First-principles data

According to r2SCAN+U, CuMgV2O6 in P-1 (remark: the magnetic order is undecided) has a largest atomic magnetic moment of 0.79 Bohr magnetons, a magnetization of 0.11 T and an energy of the lowest non-ferromagnetic order relative to the ferromagnetic state of 0.0 meV per magnetic atom. At the r2SCAN+rVV10 level, monoclinic AgRuO(PO4) in No. 15 shows a net magnetic moment μ of 0.00 μB per atom. At the r2SCAN level, rhombohedral ZnGeSiO5 in No. 160 shows an atomic volume of 12.8 Å^3/atom. At the r2SCAN level, monoclinic barium zirconium tungsten nitride BaZrWN4 in No. 15 shows an atomic volume of 16.5 Å^3/atom. According to r2SCAN+U, monoclinic molybdenum technetium oxide MoTcO5 in No. 5 has a largest atomic magnetic moment of 0.55 Bohr magnetons and a magnetization of 0.00 T. At the r2SCAN level, tetragonal holmium osmium iridium boride HoOsIr2B in No. 123 (remark: 4f moments left out) shows a net magnetic moment μ of 0.00 μB per atom. According to r2SCAN+rVV10, orthorhombic silver tin telluride AgSnTe2 in No. 59 has a theoretical electronic band gap of 0.00 eV. According to r2SCAN+rVV10, cubic KCrTeSe in No. 216 has a compression modulus of 46 GPa. According to r2SCAN, Y2Sc3Ni3 in Pbcm has a formation energy of -0.32 eV/atom. According to r2SCAN, orthorhombic lanthanum iron phosphide LaFe5P3 in No. 62 has a theoretical electronic band gap of 0.00 eV. At the r2SCAN+rVV10 level, trigonal platinum tungsten selenide PtWSe4 in No. 149 shows an atomic volume of 22.2 Å^3/atom. At the r2SCAN+rVV10 level, monoclinic scandium zirconium sulfide Sc7Zr2S11 in No. 12 shows an atomic volume of 18.9 Å^3/atom. According to r2SCAN, Mg2ZrB4O10 in Pc has a shear modulus of elasticity of 128 GPa and a Young's modulus E of 314 GPa. At the r2SCAN level, monoclinic nickel molybdenum nitride Ni3Mo8N12 in No. 12 shows a shear modulus of elasticity of 121 GPa and a Young's modulus E of 316 GPa. According to r2SCAN+rVV10, Sn3Sb4 in P-43m has a net magnetic moment μ of 0.00 μB per atom. Measurements on CoPt (P4/mmm) find a volume of 13.34 Å³/atom (diffraction). According to r2SCAN, Bh CoPt has an atomic volume of 13.4 Å^3/atom.